pyrophanite (manganese metatitanate) [No. 148], +2% uniaxial strain parallel to [0001] | GGA-PBEsol | volume per atom 10.7 Å^3/atom; vs measured: unstrained MnTiO3 (R-3): volume = 10.89 Å³/atom (diffraction)
ZrTi2N3 [No. 139], -3% uniaxial strain parallel to [100] | MACE-MPA-0 (machine-learned potential) | volume per atom 10.5 Å^3/atom
BaAg5 [No. 191], (0001) plane strained biaxially by +0.8% | GGA-PBEsol | volume per atom 21.8 Å^3/atom; vs measured: unstrained BaAg5 (P6/mmm): volume = 21.94 Å³/atom (diffraction)
CsCrS2 [No. 166] | GGA-PBE | volume per atom 23.3 Å^3/atom
Pb2HfSnO6 [P4/mmm] | GGA-PBE | volume per atom 14.2 Å^3/atom
rock-salt CsF [Fm-3m], +2% biaxial strain in the (001) plane | GGA-PBE | volume per atom 29.4 Å^3/atom; vs measured: unstrained CsF (Fm-3m): volume = 27.11 Å³/atom (diffraction)
zinc-blende CdSe [F-43m] | Stillinger-Weber (force field) | volume per atom 27.7 Å^3/atom; vs measured: CdSe (P63mc): volume = 28.05 Å³/atom (diffraction)
Sn2Si3C4Ge [R3m], -0.5% biaxial strain in the (0001) plane | MACE-MPA-0 (machine-learned potential) | volume per atom 14.7 Å^3/atom
AuIn2 [Fm-3m] | r2SCAN+D4 | volume per atom 23.4 Å^3/atom; vs measured: volume = 22.91 Å³/atom (diffraction)
cubic potassium hexachlorotellurate(IV), at 4 GPa | DFT-LDA | volume per atom 23.4 Å^3/atom; vs measured: K2TeCl6 (Fm-3m) at ambient pressure: volume = 28.96 Å³/atom (diffraction)
Au9Ag2CuIn3 [No. 156], at 8 GPa | MACE-MPA-0 (machine-learned potential) | volume per atom 19.4 Å^3/atom
SnZr3Ge4 [No. 215] | PBE+rVV10L | volume per atom 29.4 Å^3/atom
GdAu3Al7 [No. 167] | PBE+U | volume per atom 18.3 Å^3/atom; vs measured: volume = 17.76 Å³/atom (diffraction)
ScGa2AlO6 [R3], R3 order with 46% unlike pairs | GGA-PBE | volume per atom 10.1 Å^3/atom
elemental selenium [No. 152], (0001) plane strained biaxially by +1% | PET-MAD-S 1.6+D3(BJ) (machine-learned potential) (remark: doubtful: it relaxed to a cell whose proportions differ from the given one's by over 8%) | volume per atom 28.1 Å^3/atom; vs measured: unstrained Se (P3121): volume = 27.26 Å³/atom (diffraction)
Cd3SeTe2 [No. 156] | PBE+D3(BJ) | volume per atom 33.0 Å^3/atom
WMoN2 [No. 44], +0.5% uniaxial strain parallel to [100] | r²SCAN | volume per atom 10.1 Å^3/atom
ScInAlN3 [No. 12] | GGA-PBEsol | volume per atom 10.7 Å^3/atom
Hf2NbGeO8 [No. 12] | SevenNet-0 (machine-learned potential) | volume per atom 10.9 Å^3/atom
In3P2As [Imm2] | r²SCAN | volume per atom 26.6 Å^3/atom
LaBi2AlO6 [Pmn21] | GGA-PBEsol | volume per atom 15.4 Å^3/atom
Hf2WMo3N6 [No. 156] | PET-OMAD-S (machine-learned potential) | volume per atom 10.4 Å^3/atom
TiTaC2 [No. 123] | DFT-LDA | volume per atom 10.3 Å^3/atom
InGaPAs [No. 24] | GGA-PBE | volume per atom 24.9 Å^3/atom
h-boron nitride, +1.5% uniaxial strain parallel to [1-100] | rVV10 | volume per atom 9.3 Å^3/atom; vs measured: unstrained BN (P63/mmc): volume = 9.04 Å³/atom (diffraction)
hafnium zirconate [No. 59], (001) plane strained biaxially by +0.8% | MACE-MPA-0 (machine-learned potential) | volume per atom 11.7 Å^3/atom
boron monoarsenide [No. 194] | rVV10 | volume per atom 18.9 Å^3/atom; vs measured: BAs (F-43m): volume = 13.63 Å³/atom (diffraction)
tungsten(IV) sulfide [No. 164] | DFT-LDA | volume per atom 17.0 Å^3/atom; vs measured: WS2 (R3m): volume = 17.74 Å³/atom (diffraction)
Cd4SSeTe2 [No. 156] | GGA-PBE | volume per atom 32.0 Å^3/atom
B-type scandium sesquioxide [No. 12], +4.5% uniaxial strain parallel to [001] | GGA-PBEsol | volume per atom 11.2 Å^3/atom; vs measured: unstrained Sc2O3 (Ia-3): volume = 11.89 Å³/atom (296 K, diffraction)
Os2MgZn4Ga [No. 166] | GGA-PBE | volume per atom 14.7 Å^3/atom
ZnAsS [Pnma] | r²SCAN | volume per atom 22.6 Å^3/atom